Within PBEsol, the (11-20) surface of Ca2NCl (P63/mmc) (7.2 Å film) is found to have an electron affinity of 1.66 eV. Within WC, the (100) surface of CaZn3Ga (I4mm) (6.3 Å film) (remark: doubtful: it includes the strain energy of another functional's geometry) is found to have a specific surface energy of 1.30 J m⁻². Within SOGGA11, monoclinic S3SeSnZn2 (Cm, #8) is found to have an electron effective mass m* of 0.28 m_e. Within optPBE-vdW, Al substituting for Zn (next to 1 Ni, 7 Rh and 6 Zn) in Rh2NiZn3 (P-3m1) (1 in 18) (remark: doubtful: it includes the strain energy of another functional's geometry) is found to have a substitution energy of -1.61 eV. Zn_Mg in trigonal Mg3Pd2PtY3 (P31m, #157) (1 in 9) was studied in HSE06, where its density of states within about 0.4 eV of the Fermi energy equals 0.591 states/eV per atom. A (11-20) surface slab of lead monotelluride (about 11 Å thick, with Hg for the outermost Pb) was studied in HSE06, where its ionisation energy equals 5.12 eV. Within PBEsol, a (110)-oriented cubic CaO6Ra2W surface (Fm-3m, #225) (9.0 Å film) (remark: doubtful: the cell isn't fully relaxed) is found to have an ionisation energy of 5.27 eV. a (010)-oriented monoclinic BaCs2I4 surface (C2/m, #12) (10.1 Å film) was studied in HSE06, where its specific surface energy equals 0.17 J m⁻². Within MS1, B_i⁰ in cubic Au4SbSr (F-43m, #216) (24-atom cell) is found to have a density of states within about 0.4 eV of the Fermi energy of 0.291 states/eV per atom. Within r2SCAN, the (001) surface of FeNi3P2 (C2/c) (10.3 Å film) (remark: doubtful) is found to have a work function of 4.72 eV. tetragonal Cs2F6MgMn (P4/mmm, #123) was studied in PBEsol+U, where its highest spin moment of any atom equals 4.264 μ_B and its harmonic mean of the directional hole effective masses equals 1.797 m_e. Within PET-OMat-S (machine-learned potential), a (110)-oriented orthorhombic CCr3N surface (Cmcm, #63) (10.5 Å film) is found to have a specific surface energy of 2.52 J m⁻². Within HSE06, Mn_Cr⁰ in rhombohedral AlCr3Mn2Se8 (R-3m, #166) (28-atom cell) is found to have a calculated maximum gap around the Fermi energy of 0.424 eV, a calculated E_LUMO − E_HOMO of 0.000 eV, a total magnetic moment per cell of 39 μ_B and a highest spin moment of any atom of 4.471 μ_B. tetragonal InN3ScY (P4/nmm, #129) was studied in r2SCAN+rVV10, where its formation energy per atom equals -1.39 eV atom⁻¹. Within MS2, Zn substituting for In in Mg2InGa (P4/mmm) (25% Zn) is found to have a density of states within about 0.4 eV of the Fermi energy of 0.343 states/eV per atom. a (010)-oriented orthorhombic Ag2CoSc3 surface (Cmmm, #65) (13.7 Å film) was studied in SevenNet-l3i5 (machine-learned potential), where its specific surface energy equals 1.00 J m⁻². When AgCdKS2 (alloy, P-3m1) is measured, the band gap is 1.92 eV (diffuse reflectance). Within r2SCANh, monoclinic AgCdKS2 (P2/c, #13) is found to have a calculated maximum gap around the Fermi energy of 2.899 eV and a calculated E_LUMO − E_HOMO of 2.899 eV. Within r2SCAN, Ta_Nb (5-fold site) in tetragonal Ba2Nb5O9 (P4/mmm, #123) (1 in 10) is found to have a substitution energy of 0.01 eV. Within r2SCAN+rVV10, Vac_V⁰ (site 1 of 3) in monoclinic O8TiV3 (Pm, #6) (24-atom cell) is found to have a total magnetic moment per cell of 1 μ_B and a highest spin moment of any atom of 0.385 μ_B. Within WC, a (110)-oriented tetragonal PdRuZr2 surface (P4/mmm, #123) (4.6 Å film) (remark: doubtful: it includes the strain energy of another functional's geometry) is found to have a specific surface energy of 1.61 J m⁻². The (11-20) surface of Hg3S2Se (P3m1) (6.3 Å film) was studied in WC, where its electron affinity equals 4.14 eV. orthorhombic ordered La2S0.5Se2.5 (Immm, #71) was studied in r2SCAN, where its electron effective mass m* equals 0.49 m_e. O_i⁰ in monoclinic Br4CaSn (C2/m, #12) (36-atom cell) was studied in HSE06, where its calculated maximum gap around the Fermi energy equals 2.801 eV and its calculated E_LUMO − E_HOMO equals 2.801 eV. a (10-10)-oriented trigonal AlGa2Pd2 surface (P-3m1, #164) (11.0 Å film) was studied in rev-vdW-DF2, where its calculated bandgap energy equals 0.00 eV.